First-principles data

| Crystal | Symmetry | Method | Calculated min. direct gap [eV] | expt. |
|---|---|---|---|---|
| AlGaO₃ | R-3, no. 148 | DFT (r2SCAN) | 5.125 | AlGaO3 (alloy, R-3c): band gap 6.45 eV (film, XPS energy-loss onset) |
| KLiMgO2 | C2/m | hybrid DFT (HSE06) | 5.168 | - |